First-principles data

Formula & Symmetry & Method & Remark & Result & observed \\
\hline
HgZnSSe & P3m1 & PBEsol & doubtful: the gap is so narrow that the bands may be inverted & conduction-band effective mass 0.03 m_e & - \\
wurtzite AlAs & P6$_3$mc & PBE+D3(BJ) & - & average volume per atom 22.8 Å3/atom & AlAs (F-43m): volume = 22.67 Å³/atom (diffraction) \\
KInOSe & Pmm2 & PBE+D3 & - & average volume per atom 26.2 Å3/atom & - \\
In$_3$NPAs & P3m1 & PBE & - & average volume per atom 23.7 Å3/atom & - \\